Computed values

CaMgF4 (#65) by GW (G0W0 from PBE) → calculated band gap 10.53 eV
hafnium dioxide (#29) by rSCAN (remark: doubtful: it includes the strain energy of another functional's geometry) → energy relative to the P21/c structure 21.87 meV/atom
CsCuSe2 (Cmcm) by LDA → energy of formation -0.47 eV per atom
GeBi2Te4 (#119) by PW91 → energy of formation -0.06 eV per atom [experiment: GeBi2Te4 (R-3m): formation enthalpy = -114 kJ/mol]
Gd2Ni7P4 (#31) by PBE+U → net moment 1.10 μB per atom
RuAsP (#31) by HSE06 → calculated smallest direct gap 1.593 eV
ordered W0.5Mo0.5Se3 (#65) by PET-OMAD-S (machine-learned potential) → lowest optical phonon at the zone centre (negative if imaginary) -110.2 cm⁻¹
Ga3AlP3As (#8), +2% equibiaxial strain in (001) by HSE06@PBE → calculated smallest direct gap 1.838 eV
Ge4SSe2Te (#6) by r²SCAN+rVV10 → mean electron mass 0.28 electron masses
Ni4Hg3Sn3 (#10) by LDA → energy of formation -0.03 eV per atom
WPtPd (#44), -3.6% equibiaxial strain in (001) by EAM (force field) → volume 15.8 Å³ per atom
B1 indium(III) nitride, +0.75% equibiaxial strain in (001) by RPBE → energy relative to the unstrained cell 0.992 meV/atom, mean in-plane stress, positive in tension 1.700 GPa
ScInGa2O6 (#146), +0.75% equibiaxial strain in (0001) by PBEsol → lattice constant a 5.260 Å, lattice constant c 13.69 Å, density 6.002 g/cm³, mean distance to the nearest neighbour 1.977 Å, shortest distance from O to its first shell of neighbours 1.945 Å, longest distance from O to its first shell of neighbours 2.255 Å
Zn2AsI (#156) by LDA (remark: doubtful: it includes the strain energy of another functional's geometry) → energy of formation -0.25 eV per atom
NaBiZr2O6 (#146), -2% equibiaxial strain in (10-10) by MACE-MPA-0+D3(BJ) (machine-learned potential) → energy relative to the unstrained cell 6.945 meV/atom, mean in-plane stress, positive in tension -4.044 GPa
ZrTiCl8 (P2), +1.5% biaxial strain in the (001) plane, other dimensions held by r²SCAN+D3(BJ) → energy relative to the unstrained cell 0.761 meV/atom, mean in-plane stress, positive in tension 0.593 GPa
cubic lanthanum aluminum oxide by PBE (remark: without LO-TO splitting) → top optical phonon 644 cm⁻¹
C14 Laves phase CaLi2 by PBE → calculated band gap 0.00 eV
β-germanium(IV) nitride, +1% biaxial strain parallel to (0001), zero out-of-plane strain by PBE → mean in-plane stress, positive in tension 4.189 GPa
diantimony pentoxide (#65) by MACE-MPA-0 (machine-learned potential) → energy of formation -1.36 eV per atom [experiment: Sb2O5 (C2/c): formation enthalpy = -971.9 kJ/mol (298 K, Barin thermochemical tables)]
HfZrN2 (P4mm), -2% biaxial strain in the (001) plane by PBEsol (remark: doubtful) → energy relative to the unstrained cell 22.00 meV/atom
Sn3Ge5 (P3m1) by PBE → energy of formation 0.05 eV per atom
ordered W0.5Mo0.5O3 (#129), +0.5% equibiaxial strain in (001) by PBE → volume 14.5 Å³ per atom
Mg5Zn2O7 (#12), uniaxially strained by +1.5% along [010] by r2SCAN → hole mass (harmonic mean over directions) 2.086 m_e, energy relative to the unstrained cell 1.423 meV/atom, uniaxial stress, positive in tension 3.154 GPa